| formula | space group | theory | remark | result | observed |
|---|---|---|---|---|---|
| ordered Cs2NiTe2.5S0.5(31-1) surface | C2 | HSE06, as a correction to r2SCAN+rVV10 | about 0.5 eV more on a face of like energy | IP (HSE06) 3.93 eV; hybrid-functional (HSE06) electron affinity at the most stable facet 2.71 eV | - |
| ScHfGe4 | C2/m | r2SCAN | - | net spin moment 0.00 μB/atom | - |
| SrLaAlTiO6(02-21) surface | R3 | r2SCAN | - | surface formation energy 1.32 J/m2 | - |
| CaSb2O4 | P42/mbc | HSE06 | - | calculated minimum direct band gap 3.62 eV | - |
| orthorhombic CuGeO3 | Pmma | HSE06 | - | calculated electronic band gap 3.95 eV | band gap 3.5 eV (orthorhombic chain germanate, optical absorption) |
| Tc3C2 | Cmcm | r2SCAN | - | formation enthalpy 0.19 eV/atom | - |
| Cs16Ag7Bi8InBr48 | I4 | HSEsol | - | net spin moment 0.00 μB/atom | - |
| Be3Ga2Si6O18 | P6/mcc | HSE06 | - | calculated minimum direct band gap 6.76 eV | - |
| LaBi2O4Cl | P4/mmm | r2SCAN | - | compression modulus 70 GPa | - |
| PbAu8In7Se16 | P-4 | r2SCAN | - | compression modulus 22 GPa | - |
| ordered inverse spinel Mg2SnO4 | P4122 | HSE06 | - | calculated minimum direct band gap 4.91 eV; theoretical density 4.78 g/cc; energy above the lowest-energy combination of other phases -20 meV/atom | Mg2SnO4 (Fd-3m): density 4.74 g/cm³ |
| ordered BeGe0.5Si0.5N2 | Pc | r2SCAN | - | volume 8.8 Å^3/atom | - |